ZnScGaO4 (Imma, No. 74)
functional: r²SCAN+D3(BJ)
longitudinal sound velocity vl (polycrystalline): 7.356 km s⁻¹
polycrystalline transverse sound velocity: 3.859 km s⁻¹
Debye temperature derived from elastic moduli: 577.8 K

Ge3Sn2SiN8 (Pm)
functional: PET-OMat-S (machine-learned potential)
longitudinal sound velocity vl (polycrystalline): 6.810 km s⁻¹
polycrystalline transverse sound velocity: 3.562 km s⁻¹
Debye temperature derived from elastic moduli: 495.7 K

ordered Sn0.05Ge0.05Si0.9 (Cm, No. 8)
functional: GFN1-xTB (tight binding)
longitudinal sound velocity vl (polycrystalline): 7.347 km s⁻¹
polycrystalline transverse sound velocity: 4.101 km s⁻¹
Debye temperature derived from elastic moduli: 481.5 K

ordered Al0.5Ga0.5P0.25As0.5Sb0.25 (P2, No. 3)
functional: PET-OMat-S (machine-learned potential)
longitudinal sound velocity vl (polycrystalline): 5.125 km s⁻¹
polycrystalline transverse sound velocity: 2.972 km s⁻¹
Debye temperature derived from elastic moduli: 338.3 K

CoCu2 (I4/mmm)
functional: PBEsol
longitudinal sound velocity vl (polycrystalline): 5.435 km s⁻¹
polycrystalline transverse sound velocity: 2.666 km s⁻¹
Debye temperature derived from elastic moduli: 400.5 K

zinc blende GaAs (F-43m, No. 216)
functional: GFN1-xTB (tight binding)
longitudinal sound velocity vl (polycrystalline): 4.341 km s⁻¹
polycrystalline transverse sound velocity: 2.371 km s⁻¹
Debye temperature derived from elastic moduli: 272.5 K
measured: longitudinal speed of sound 5.24 km/s, transverse speed of sound 3.35 km/s (300 K), Debye temperature 345 K (calorimetric, low-temperature T^3 limit of the heat capacity)

ordered Ba0.5Sr0.5FCl (Imma, No. 74)
functional: PBE
longitudinal sound velocity vl (polycrystalline): 4.008 km s⁻¹
polycrystalline transverse sound velocity: 2.099 km s⁻¹
Debye temperature derived from elastic moduli: 247.9 K

Al6AsP2Sb3 (Cm, No. 8)
functional: PET-OMat-S (machine-learned potential)
longitudinal sound velocity vl (polycrystalline): 5.322 km s⁻¹
polycrystalline transverse sound velocity: 2.992 km s⁻¹
Debye temperature derived from elastic moduli: 335.6 K

ZnO (F-43m, No. 216)
functional: r²SCAN
longitudinal sound velocity vl (polycrystalline): 5.979 km s⁻¹
polycrystalline transverse sound velocity: 2.677 km s⁻¹
Debye temperature derived from elastic moduli: 394.9 K
measured: ZnO (P63mc): transverse speed of sound 2.84 km/s (Voigt-Reuss-Hill average of measured elastic constants); ZnO (zincite, P63mc): longitudinal speed of sound 6.4 km/s, Debye temperature 410 K (from elastic constants)

In3Ga3P3SbAs2 (Cm, No. 8)
functional: PET-OMAD-S (machine-learned potential)
longitudinal sound velocity vl (polycrystalline): 4.357 km s⁻¹
polycrystalline transverse sound velocity: 2.357 km s⁻¹
Debye temperature derived from elastic moduli: 268.1 K

fcc La (Fm-3m, No. 225)
functional: PET-OMat-S (machine-learned potential)
longitudinal sound velocity vl (polycrystalline): 2.394 km s⁻¹
polycrystalline transverse sound velocity: 1.324 km s⁻¹
Debye temperature derived from elastic moduli: 132.2 K
measured: Debye temperature 142 K (β, calorimetric, low-temperature limit); La (P63/mmc): transverse speed of sound 1.51 km/s; La (α, P63/mmc): longitudinal speed of sound 2770 m/s

c-Si
functional: SCAN
longitudinal sound velocity vl (polycrystalline): 9.144 km s⁻¹
polycrystalline transverse sound velocity: 5.529 km s⁻¹
Debye temperature derived from elastic moduli: 670.6 K
measured: longitudinal speed of sound 8.95 km/s (298 K, isotropic average from elastic moduli), transverse speed of sound 5.34 km/s, Debye temperature 640 K